Simulation summary

Within GGA-PBE, hexagonal TbNi5Sn (P6_3/mmc, no. 194) is found to have a ΔE_f of -0.37 eV per atom.
Within AM05, KAlSiO4 (P31c) (-3% biaxial strain in the (0001) plane) is found to have a volume per atom of 13.9 Å3/atom. As measured, unstrained KAlSiO4 (P31c) has a volume of 14.32 Å³/atom (diffraction).